DFT results

WC gives cubic perovskite lead hafnate an average volume per atom of 13.9 Å^3/atom. When PbHfO3 (Pbam) is measured, the volume is 13.97 Å³/atom (diffraction).
GGA-PBE predicts that Ti2ZrNb2N5 (space group Cm, No. 8) has an average distance from the Nb site to its 6 nearest neighbors of 2.216 angstrom.
PET-MAD-S 1.6 (machine-learned potential) predicts that HgPbTe2 (space group R-3m, No. 166) has a B0 of 44 GPa.
GGA-PBE gives cesium hydrogen sulfate (space group P2_1/c, No. 14) ((100) biaxial strain, ε = -0.5%) an a-axis length of 8.419 angstrom, a lattice parameter b of 5.955 angstrom, a lattice parameter c of 11.25 angstrom, a calculated density of 3.121 g/cm3, a mean nearest-neighbour (NN) spacing of 1.585 angstrom and a shortest bond length from O to its first coordination sphere of 1.030 angstrom. Measurements on CsHSO4 (P21/c) find a = 8.214, b = 5.809, c = 10.984 Å (296 K, X-ray diffraction, on the paper's own axes). Measurements on unstrained CsHSO4 (P21/c) find a density of 3.352 g/cm³ (289 K).
GGA-PBE predicts that Bi2LiKO6 (space group R32, No. 155) has a calculated energy gap of 0.27 eV.
GGA-PBEsol gives MgAg6 (space group I4/mmm) (+1% uniaxial strain along [100]) a lattice parameter c of 27.39 angstrom, a calculated density of 9.416 g/cm3, a mean nearest-neighbour (NN) spacing of 2.852 angstrom, a shortest bond length from Mg to its first coordination sphere of 2.858 angstrom, a longest Mg bond length in the first coordination shell of 2.956 angstrom and a ⟨ε⊥⟩ of -0.416 %.
GGA-PBEsol predicts that PbSnS2 (space group R-3m) (+1.5% biaxial strain in the (11-20) plane, other dimensions held) has a mean nearest-neighbour (NN) spacing of 2.917 angstrom, a shortest bond length from S to its first coordination sphere of 2.900 angstrom and a longest S bond length in the first coordination shell of 2.988 angstrom.
GW (G0W0 from PBE) predicts that GaAl3N4 (space group P-43m) (at 12 GPa) has a calculated energy gap of 4.86 eV. In experiments on Al0.75Ga0.25N (alloy, wurtzite, P63mc), the band gap is 5.25 eV (film, 300 K, deep-UV photoluminescence).
revTPSS gives CuCo (space group P6_3/mmc, No. 194) ((0001) biaxial strain, ε = +1%) a net spin moment of 0.80 μB per atom.
GGA-PBE gives AgSbTe2 (space group P4/mmm) a ΔEf of -0.03 eV/atom. When AgSbTe2 (Fm-3m) is measured, the formation enthalpy is -44.5 kJ/mol (298 K, EMF).
PET-MAD-S 1.6 (machine-learned potential) predicts that Zr2PbSiO8 (space group I-4m2) (+0.8% uniaxial strain along [001]) has a strain energy Es of 0.819 meV/atom and a stress along the uniaxial loading direction (positive for tension) of 2.645 GPa.
HSE06@PBE gives a sheet of Ga4TeSeS2 a calculated energy gap of 2.15 eV.
GGA-PBE predicts that InAuPdSn (space group F-43m) has an average volume per atom of 20.9 Å^3/atom.
PBE+D3(BJ) predicts that Ga2InAs3 (space group I-4m2, No. 119) (remark: doubtful: so small a gap may close between the k-points) has a calculated energy gap of 0.03 eV.
PET-OMat-S (machine-learned potential) gives TiSi3C4 (space group P3m1, No. 156) a ΔEf of -0.17 eV/atom.
WC predicts that ZrCdNSb (space group P3m1, No. 156) (remark: doubtful) has an electronic density of states near the Fermi level (within about 0.2 eV) of 0.083 states/eV per atom.
GGA-PBE gives tetragonal barium peroxide ((110) biaxial strain, ε = -2%) a wavenumber of the lowest-lying optical phonon at the Brillouin zone centre (negative if imaginary) of 98.26 cm⁻¹, an average ε∞ of 3.572 and a directionally averaged long-wavelength refractive index of 1.890. Experimentally, unstrained BaO2 (I4/mmm) has a refractive index of 1.85 (at 589 nm, greatest principal value).
WC gives rhombohedral nickel carbide an electronic density of states near the Fermi level (within about 0.2 eV) of 0.669 states/eV per atom.
LDA predicts that ZrHfGe2O8 (space group Amm2, No. 38) (using the HfZrTi2O8 cell parameters) has a harmonic average of the effective mass of holes over crystal directions of 2.073 m0.
MACE-MPA-0 (machine-learned potential) gives Ga2Pt3La (space group P6/mmm, No. 191) ((0001) biaxial strain, ε = +1%) a strain energy Es of 2.577 meV/atom and a mean biaxial stress (tension positive) of 2.169 GPa.
LDA predicts that Ni2PdTiSi4 (space group Pm, No. 6) has an electronic density of states near the Fermi level (within about 0.2 eV) of 0.469 states/eV per atom.
MACE-MPA-0 (machine-learned potential) predicts that ordered Cd0.5Zn0.5Se (space group P3m1, No. 156) has a ΔEf of -0.66 eV/atom.
MACE-MPA-0 (machine-learned potential) predicts that NbNF (space group Cmmm, No. 65) has a wavenumber of the lowest-lying optical phonon at the Brillouin zone centre (negative if imaginary) of -56.74 cm⁻¹.
GGA-PBE gives In5Ba6N (space group R-3c, No. 167) ((11-20) biaxial strain, ε = -1.2%) an average volume per atom of 36.4 Å^3/atom. Experiment gives unstrained In5Ba6N (R-3c) a volume of 35.98 Å³/atom (293 K, diffraction).
LDA predicts that AlIr2Ti (space group P4/mmm, No. 123) has a wavenumber of the lowest-lying optical phonon at the Brillouin zone centre (negative if imaginary) of 96.76 cm⁻¹.
PET-OMAD-S (machine-learned potential) gives ZrHfO4 (space group P-4m2) (at 12 GPa) (remark: without LO-TO splitting) a highest phonon wavenumber at q = 0 (without LO–TO splitting) of 694 cm⁻¹.
revPBE predicts that SnTiSr2O6 (space group P4/mmm, No. 123) has a calculated energy gap of 2.20 eV.
LDA gives body-centered cubic silver (remark: doubtful) an electronic density of states near the Fermi level (within about 0.2 eV) of 0.271 states/eV per atom.
r²SCAN predicts that a sheet of Bi3GaSe3Te3 (remark: doubtful) has an E_vac − E_VBM of 5.74 eV.
r2SCAN+D3(BJ) gives Ti2ZrVN4 (space group C2/m, No. 12) a net spin moment of 0.18 μB per atom.
r²SCAN gives CdAs2 (space group I4122) an a-axis length of 8.053 angstrom, a lattice parameter c of 4.711 angstrom, a calculated density of 5.703 g/cm3 and a mean nearest-neighbour (NN) spacing of 2.537 angstrom. Experimentally, it has a = 7.95, c = 4.67 Å (powder, X-ray diffraction) and a density of 5.64 g/cm³ (tetragonal).
r²SCAN gives a freestanding sheet of bismuth sulfide (in-plane εxx = εyy = -2%) a mean nearest-neighbour (NN) spacing of 2.765 angstrom, a vertical height h between the lowest and highest atoms of 6.755 angstrom, a shortest bond length from S to its first coordination sphere of 2.713 angstrom and a longest S bond length in the first coordination shell of 2.970 angstrom.